Calculated properties

With r2SCAN+rVV10, we obtain for molybdenum(IV) sulfide (space group P6$_3$mc) a density of states within about 0.2 eV of the Fermi energy of 0.380 states/eV per atom.

With SG4, we obtain for NaLi$_2$Sb (space group R3m) (at the lattice parameters of NaLi$_2$As) (remark: doubtful: the gap is so narrow that the bands may be crossed or inverted) a calculated direct gap E$_g$,dir of 0.037 eV.

With PBEsol, we obtain for Na2SnBr4 (space group Cmmm) a volume of 30.6 Å³/atom.

Calculations on La2ZnO4 (space group I4/mmm) with HSE06 yield a bulk modulus of 134 GPa.

Calculations on PtAgCu$_2$ (space group P2/m) with r2SCAN yield a ⟨d⟩ from the Pt site to its 12 NNs of 2.710 angstrom.

Calculations on YVO4 (space group Cmcm) with PBEsol yield a volume of 14.8 Å³/atom. As measured, YVO4 (I41/amd) has a volume of 13.28 Å³/atom (diffraction).

Calculations on RbCdLaF$_6$ (space group P312) with PBEsol (remark: without LO-TO splitting) yield a highest-frequency Γ mode without LO–TO splitting of 419 1/cm.

Calculations on RaMgPH (space group P3m1) with HSE06 yield a volume of 22.6 Å³/atom.

Calculations on La$_2$ZnCd (space group Pmm2) with PET-MAD-S 1.6 (machine-learned potential) yield a formation energy per atom of -0.32 eV per atom.

With vdW-DF-cx, we obtain for LaIrCo2 (space group C2/m) a net magnetic moment μ of 0.44 Bohr magnetons per atom.

With r2SCAN, we obtain for RbLi₂F₃ (space group No. 139) a minimum optical phonon frequency ω$_{min}$ at the Γ point (imaginary modes negative) of 110.4 1/cm, a direction-averaged optical dielectric constant of 2.090, a directionally averaged long-wavelength refractive index of 1.446 and a linear birefringence (e-ray index minus o-ray index) of 0.002.

Calculations on Al$_2$In$_2$PAsSb$_2$ (space group Fmm2) (-2% [100] uniaxial strain) with PBEsol (remark: without LO-TO splitting) yield a highest-frequency Γ mode without LO–TO splitting of 376 1/cm.

Calculations on LiNbO3-type MgTiO3 (space group R3c) with r2SCAN yield a m$_h$* (harmonic average over directions) of 1.927 m₀.

Calculations on Ta$_6$O (space group C2/m) with HSE06 yield a volume of 16.2 Å³/atom.

With HSE06, we obtain for Cd$_2$SeTe (space group I$\bar{4}$2d) (external pressure of 2 GPa) a volume of 30.7 Å³/atom.

With r2SCAN, we obtain for TiRhNiCu (space group Pmmm) a minimum optical phonon frequency ω$_{min}$ at the Γ point (imaginary modes negative) of 165.2 1/cm.